r2SCAN predicts that tetragonal SrIr2GeAs (P4/nmm, no. 129) has a ΔE_f of -0.68 eV/atom. PBE predicts that rhombohedral CsYO2 (R-3m, no. 166) has a calculated density of 5.60 g/cm^3, a formation energy with respect to competing phases of -6 meV/atom and a cohesive energy of 5.40 eV/atom. r2SCAN+rVV10 gives Ta4NbC3Sb (P-3m1) a calculated band gap E_g of 0.00 eV. r2SCAN predicts that LaO(O2) (Cmcm) has a shear modulus of elasticity of 36 GPa and a Young's modulus (Y) of 96 GPa. r2SCAN predicts that monoclinic FeSnS3 (Cc, no. 9) has a calculated band gap E_g of 0.10 eV. r2SCAN+rVV10 predicts that monoclinic Ag2AuGaF6 (P2_1/c, no. 14) has a shear modulus of elasticity of 15 GPa and a Young's modulus (Y) of 41 GPa. r2SCAN gives GdAu (Immm) an incompressibility of 86 GPa. PBEsol predicts that trigonal Li2MnO2 (P-3m1, no. 164) (compare: mixture) has a volume V from the PBE functional revised for solids (PBEsol) of 8.98 Å3/atom, a PBEsol formation energy of -1.583 eV/atom and a highest PBEsol on-site magnetic moment of 4.04 Bohr magnetons. In the lab, Li2MnO2 (P-3m1) shows a volume of 9.38 Å³/atom (diffraction). r2SCAN gives orthorhombic Y12Ni5Cu2 (Imm2, no. 44) a volume per atom of 23.9 Å3/atom. r2SCAN predicts that cubic Sc4RhCd (F-43m, no. 216) has a calculated density of 5.10 g/cm^3, a formation energy with respect to competing phases of 6 meV/atom, a cohesive energy of 4.27 eV/atom and a total DOS at the Fermi energy of 1.00 per eV per atom. the RPA on formation and cohesion (on PBEsol's orbitals) predicts that D03 Cu3Sb has a random-phase-approximation (RPA) formation energy of 0.13 eV/atom and a RPA cohesive energy of 2.97 eV/atom. In the lab, Cu3Sb (phase not stated) shows a formation enthalpy of -2.5 kcal/mol, or -0.0271 eV/atom (298 K). HSE06 gives MgCdTe2 (P-4m2) a calculated band gap E_g of 2.28 eV.